{"compound": "Na2PtGa intermetallic", "space_group": "P63/mmc", "method": "r²SCAN+rVV10", "mean atomic volume [A^3/atom]": 20.3}
{"compound": "UAsN", "space_group": "P4/nmm", "method": "r²SCAN+rVV10", "formation energy from the elements [eV atom⁻¹]": -1.31}
{"compound": "cesium copper fluoride (CsCuF4)", "space_group": "P4/mmm", "method": "r²SCAN", "ρ [g/cm^3]": 4.79, "crystal binding energy relative to isolated atoms [eV atom⁻¹]": 3.55}
{"compound": "cesium chromium oxide (Cs2CrO4)", "space_group": "Cmcm", "system": "NM calculation", "method": "PBE", "formation energy from the elements [eV atom⁻¹]": -2.04, "lab value": "Cs2CrO4 (orthorhombic, Pnma): formation enthalpy = -1429 kJ/mol"}
{"compound": "TaOCl2", "space_group": "C2/m", "method": "r²SCAN", "mean atomic volume [A^3/atom]": 21.1}
{"compound": "Co3Se4O10Cl2", "space_group": "C2/m", "method": "r²SCAN+rVV10", "ρ [g/cm^3]": 4.40, "energy above the convex hull of competing phases [meV per atom]": -7, "crystal binding energy relative to isolated atoms [eV atom⁻¹]": 3.96}
{"compound": "tungsten cobalt silicide (WCoSi)", "space_group": "Pnma", "method": "r²SCAN", "max. atomic moment [μB]": 0.32, "saturation magnetization [T]": 0.00, "abs(P(EF)) [%]": 0.0, "energy gain of the FM state over the most stable alternative spin configuration [meV per magnetic atom]": -2}
{"compound": "Mn2Be4As2Te3", "space_group": "I-4m2", "method": "r²SCAN", "magnetization M [Bohr magnetons per atom]": 0.00}
{"compound": "tungsten ruthenium tin boride (W3Ru4SnB2)", "space_group": "P4/mbm", "method": "PBE", "magnetization M [Bohr magnetons per atom]": 0.00}
{"compound": "zinc manganese oxide (ZnMn2O4)", "space_group": "Fddd", "method": "r²SCAN", "mean atomic volume [A^3/atom]": 10.7, "lab value": "ZnMn2O4 (I41/amd): volume = 10.80 Å³/atom (diffraction)"}
{"compound": "sodium cobalt selenide (Na2CoSe2)", "space_group": "Ibam", "method": "r²SCAN+rVV10", "modulus of rigidity [GPa]": 13, "elastic modulus (E) [GPa]": 35}
{"compound": "Re2TcC", "space_group": "P-6m2", "method": "PBE", "mean atomic volume [A^3/atom]": 12.4}
{"compound": "rubidium lithium chloride (Rb4LiCl5)", "space_group": "P4/m", "method": "HSE06", "computed minimum direct band gap [eV]": 6.38}
{"compound": "Ba2LaO2(AsO4)", "space_group": "Amm2", "method": "HSE06", "magnetization M [Bohr magnetons per atom]": 0.00}
{"compound": "YMnAsO", "space_group": "P4/nmm", "method": "r²SCAN", "energy of antiparallel relative to parallel spins with identical cell and atomic positions [meV per magnetic atom]": -513.1, "change in ferromagnetic stabilization energy per 1% increase in volume [meV per magnetic atom]": 3.50, "FM/AFM ratio of local magnetic moment magnitudes": 1.00}
{"compound": "rubidium copper oxide (RbCuO2)", "space_group": "Cmcm", "method": "r²SCAN", "formation energy from the elements [eV atom⁻¹]": -1.14}
{"compound": "Na3MgSbTe", "space_group": "R3m", "method": "r²SCAN+rVV10", "ρ [g/cm^3]": 3.22, "energy above the convex hull of competing phases [meV per atom]": 56, "crystal binding energy relative to isolated atoms [eV atom⁻¹]": 2.57}
{"compound": "Cs3Cu2Br5", "space_group": "P21/m", "method": "r²SCAN+rVV10", "computed band gap [eV]": 2.45}
{"compound": "silver iodide (AgI)", "space_group": "P3m1", "method": "HSE06", "computed minimum direct band gap [eV]": 2.63, "lab value": "AgI (wurtzite, P63mc): band gap = 2.8 eV (300 K)"}
{"compound": "calcium magnesium zinc arsenide (CaMgZnAs2)", "space_group": "P-3m1", "method": "r²SCAN", "formation energy from the elements [eV atom⁻¹]": -0.97}
{"compound": "strontium titanium oxide (Sr7Ti2O11)", "space_group": "I4/mmm", "method": "r²SCAN", "formation energy from the elements [eV atom⁻¹]": -3.22}
{"compound": "lutetium cobalt silicide (Lu2Co3Si5)", "space_group": "C2/c", "method": "r²SCAN", "remark": "the magnetic order is undecided", "magnetization M [Bohr magnetons per atom]": 0.00}
{"compound": "AuSe2Cl", "space_group": "Cmcm", "method": "optB86b-vdW", "formation energy from the elements [eV atom⁻¹]": -0.24}
{"compound": "HgF2", "space_group": "Fm-3m", "method": "HSE06", "computed band gap [eV]": 2.90}
{"compound": "La4Ce3O10Te2", "space_group": "I4/mmm", "method": "PBE", "formation energy from the elements [eV atom⁻¹]": -3.17}
{"compound": "CsAu3S2", "space_group": "Cmcm", "method": "HSE06", "computed band gap [eV]": 2.89}
{"compound": "iron chromium fluoride (Fe3Cr2F15)", "space_group": "C2/c", "method": "r²SCAN+U", "mean atomic volume [A^3/atom]": 12.3}
{"compound": "manganese iron fluoride (MnFeF6)", "space_group": "C2/c", "method": "r²SCAN+U", "computed minimum direct band gap [eV]": 1.27}
{"compound": "C3O3N3Cl3", "space_group": "R32", "method": "r²SCAN+D4", "ρ [g/cm^3]": 1.90, "energy above the convex hull of competing phases [meV per atom]": 319}
{"compound": "cesium rubidium protactinium selenide (CsRbPa2Se6)", "space_group": "Fm-3m", "method": "r²SCANh", "magnetization M [Bohr magnetons per atom]": 0.00}
{"compound": "tetragonal Ruddlesden-Popper Sr3Hf2O7", "method": "r²SCAN0", "magnetization M [Bohr magnetons per atom]": 0.00}
{"compound": "NaClF2", "space_group": "C2/m", "method": "r²SCAN", "mean atomic volume [A^3/atom]": 16.1}